Calculated properties

Within HSE06+D3(BJ), CH4N2S (P21212) is found to have a theoretical band gap of 4.2 eV. TiCd6O8 (Fm-3m) (at 2 GPa) was studied in HSE12s, where its theoretical band gap equals 2.0 eV. Within HSE, LaPS (Pnma) is found to have a theoretical band gap of 0.8 eV. CdCa3O (Pm-3m) was studied in HSE, where its formation energy equals -1.3 eV per atom. Measurements on ZnTe (P63mc) find a band gap of 2.3 eV (nanostructure, micro-photoluminescence of single nanowires at room temperature). wurtzite ZnTe (P6_3mc) (+3% biaxial strain in the (11-20) plane) was studied in HSEsol, where its theoretical band gap equals 1.6 eV. Bi2TiSb (Cmc2_1) was studied in MACE-MPA-0 (machine-learned potential) (remark: without LO-TO splitting), where its highest zone-center phonon equals 185 cm⁻¹. Within PET-OMat-S (machine-learned potential), ZrMnY2S6 (R3) (+0.8% biaxial strain in the (10-10) plane) is found to have a volume of 23 Å³ per atom. C12H14N4O6Zn (P-1) (at 2 GPa) was studied in PET-OMAD-S+D3(BJ) (machine-learned potential) (remark: without LO-TO splitting), where its highest zone-center phonon equals 3122 cm⁻¹. VMo3S7Se (Cm) (-3% uniaxial strain along [001]) was studied in MGGAC, where its density of states within about 0.4 eV of the Fermi level equals 0.295 states/eV per atom. AuBGeS4 (I-4) was studied in WC, where its hole mass (harmonic mean over directions) equals 1.134 m_e. VTeS (P2/m) (spins alternating (010) planes) was studied in r2SCAN+D3(BJ), where its magnetic moment equals 0.0 μB per atom. ordered Ta0.8Nb0.2Se2 (Cm) was studied in rVV10, where its formation energy equals -0.7 eV per atom. Within HSE, Mn4PbSe2Te3 (I-4m2) (on the lattice of PbCd4Se2Te3) is found to have a theoretical band gap of 1.6 eV. Within HSE06+BSE, SrO2 (Pnma) is found to have a binding energy of the lowest direct exciton of 2.592 eV. Zn3Hg2MgTe6 (Pmm2) (at 2 GPa) was studied in GW (G0W0@HSE06), where its theoretical smallest direct gap equals 1.813 eV. Within LDA, Na2LiMnH6 (P-3m1) is found to have a lowest optical phonon at the zone centre (negative if imaginary) of 128.8 cm⁻¹. Within PET-OMat-S (machine-learned potential), ordered Hf0.75Ti0.25Fe2 (R3m) (+1.5% biaxial strain in the (10-10) plane, other dimensions held) is found to have an energy relative to the unstrained cell of 5.541 meV/atom and a mean in-plane stress, positive in tension of 4.537 GPa. Co2RuFeY4 (Pm) (-0.75% biaxial strain in the (010) plane) was studied in r²SCAN, where its density of states within about 0.2 eV of the Fermi level equals 0.777 states/eV per atom, its spin polarisation near the Fermi level equals -37.50 % and its largest spin moment on one atom equals 2.181 μB. Within GGA-PBEsol, GaInZn2MgO6 (Pm) (+0.5% biaxial strain in the (001) plane) is found to have an electron effective mass of 0.19 electron masses. CoNiPd2 (P-6m2) was studied in GGA-PBEsol, where its bulk modulus equals 211 GPa. NiFe2 (Immm) (+1% biaxial strain in the (010) plane) was studied in r²SCAN (remark: doubtful: it relaxed to a cell whose proportions differ from the given one's by over 8%), where its theoretical band gap equals 0.0 eV. CBr4 (I-42m) (at 3 GPa) was studied in HSE06+D3, where its change in volume equals -24.60 %. Within r²SCAN, Sn2Ag3Sb (P4/mmm) (on the lattice of Cu3Sn2Sb) is found to have a reflectance at 589 nm of 73.94 %, an extinction coefficient at 589 nm of 4.836, a refractive index at 193 nm of 0.872 and an extinction coefficient at 193 nm of 2.009. Within HSE, CuAuK2Se2 (C2/m) (+0.75% biaxial strain in the (010) plane) is found to have a theoretical smallest direct gap of 2.442 eV, an energy relative to the unstrained cell of 1.278 meV/atom and a mean in-plane stress, positive in tension of 0.413 GPa.